Simulation summary

Q: What does DFT (PBE) give for a neutral Ge vacancy (site 2 of 6) in Ge3Si2C (space group Cm) (36-atom cell)?
A: The density of states within about 0.4 eV of the Fermi energy is 0.151 states/eV per atom.

Q: What does PBE0@PBE give for a neutral nitrogen-site vacancy (next to 1 B) in AlB2N3 (space group Cm, #8) (30-atom cell)?
A: The theoretical energy gap between occupied and unoccupied states is 1.973 eV, the net μ_spin per cell is 1 Bohr magnetons and the maximum site-projected spin moment is 0.093 Bohr magnetons.

Task: estimate the DFT (PBE) result for a zirconium atom occupying an yttrium lattice site (8-fold site) in Y3TaO7 (space group Cmcm, #63) (8.33% Zr).
Answer: net μ_spin per cell 0.999 Bohr magnetons and maximum site-projected spin moment 0.436 Bohr magnetons

Task: estimate the r2SCAN+D4 result for the (11-20) surface plane of layered alpha-lithium aluminate (7.0 Å film) (remark: doubtful: it includes the strain energy of another functional's geometry).
Answer: surface formation energy 2.53 J/m²

Q: What does SevenNet-l3i5 (machine-learned potential) give for a neutral oxygen-site vacancy (site 2 of 2) in Ag3In2BiO6 (space group C2/m, #12) (36-atom cell, from the pure elements)?
A: The defect formation energy is 2.94 eV.

Task: estimate the SCAN result for ordered HfSn0.5Si0.25Ge0.25O4 (space group Pmmm, #47).
Answer: electron effective mass m* 0.36 m_e

Task: estimate the optB88-vdW result for a neutral Ta vacancy (site 3 of 3) in Ta3MoSe8 (space group P1) (24-atom cell).
Answer: density of states within about 0.4 eV of the Fermi energy 0.495 states/eV per atom

Q: What does DFT (PBEsol) give for the (100) surface plane of PtPdGeSi (space group Pmn2_1, #31) (7.1 Å film)?
A: The work function φ is 4.77 eV.

Task: estimate the DFT (PBEsol) result for lutetium oxide (Lu2O3) (space group R-3c, #167).
Answer: G_Hill 72.73 GPa, modulus of elasticity (Hill average) 189.7 GPa, c11 289.6 GPa, c12 142.8 GPa, c13 105.2 GPa and c33 205.1 GPa
Measurements on Lu2O3 (Ia-3) find a Young's modulus of 204 GPa (powder, sonic resonance). Measurements on Lu2O3 (Mn2O3 type, Ia-3) find a shear modulus of 69.31 GPa (polycrystal, 293 K, 96% dense, resonance).

Q: What does HSE06+D3(BJ) give for the (11-20) surface plane of ordered In0.5Ga0.5P0.5Sb0.5 (space group R3m, #160) (8.5 Å film)?
A: The theoretical band gap Eg is 1.58 eV.

Task: estimate the RPBE result for the (11-20) surface of WCo (space group P-6m2) (6.7 Å film) (remark: doubtful).
Answer: work function φ 4.00 eV

Task: estimate the HSE06 hybrid DFT result for Na2Li4MnCl8 (space group I4/mmm, #139).
Answer: net spin moment 0.33 μ_B/atom

Q: What does DFT (PBEsol) give for a neutral tungsten-site vacancy (site 1 of 2) in tungsten mononitride (WN) (space group P6_3/mmc, #194) (32-atom cell)?
A: The mean outward displacement of first-shell atoms from the defect site is 0.019 Å and the largest atomic shift in the host crystal is 0.182 Å.

Task: estimate the r2SCAN meta-GGA result for YAlN2 (space group R3m) (remark: doubtful: it includes the strain energy of another functional's geometry).
Answer: formation energy -1.40 eV per atom

Q: What does DFT (PBEsol) give for a silicon atom occupying a phosphorus lattice site in ordered Ta0.5Nb0.5As0.5P0.5 (space group Imm2, #44) (11.1% Si)?
A: The lattice parameter a is 3.374 Å, the b-axis length is 3.388 Å, the c is 11.45 Å, the ⟨d⟩ from the doped site to its 6 NNs is 2.571 Å and the relative variation of the volume per atom is 0.328 %.

Q: What does r2SCAN meta-GGA give for the (100) surface plane of trirutile magnesium antimonate (4.7 Å film)?
A: The VBM depth below vacuum is 8.43 eV.

Q: What does DFT (PBEsol) give for the (100) surface plane of ordered Hf0.4Zr0.6N (space group C2/m, #12) (18.5 Å film)?
A: The average nearest-neighbor distance is 2.187 Å, the geometric slab thickness excluding atomic radii is 17.17 Å and the smallest interatomic separation is 2.023 Å.

Q: What does revTPSS give for the (100) surface of ZrO2 (space group P42/nmc) (7.2 Å film)?
A: The VBM depth below vacuum is 5.84 eV.

Q: What does DFT (PBE) give for SnGe (space group Iba2)?
A: The density of states within about 0.4 eV of the Fermi energy is 0.257 states/eV per atom.

Task: estimate the DFT (PBE) result for the (001) surface plane of K2SnTe3 (space group Cmce, #64) (13.3 Å film).
Answer: VBM depth below vacuum 5.24 eV

Q: What does PBE+D3(BJ) give for a neutral gallium-site vacancy in ordered CuAl0.5Ga0.5S2 (space group P-3m1, #164) (32-atom cell) (remark: doubtful: the moment doesn't fit the electron count, so bands are partly filled on this k-mesh)?
A: The net μ_spin per cell is 0.549 Bohr magnetons and the maximum site-projected spin moment is 0.060 Bohr magnetons.

Task: estimate the DFT-LDA result for the (11-20) surface plane of AlYO3 (space group P3m1, #156) (5.0 Å film).
Answer: surface formation energy 0.68 J/m²

Task: estimate the GLLB-SC result for a 2D slab of ordered GaTe0.125Se0.375S0.5.
Answer: electron effective mass m* 0.35 m_e

Task: estimate the PET-OMat-S (machine-learned potential) result for a neutral boron interstitial in hcp iridium (space group P6_3/mmc, #194) (36-atom cell, from the pure elements).
Answer: defect formation energy 1.23 eV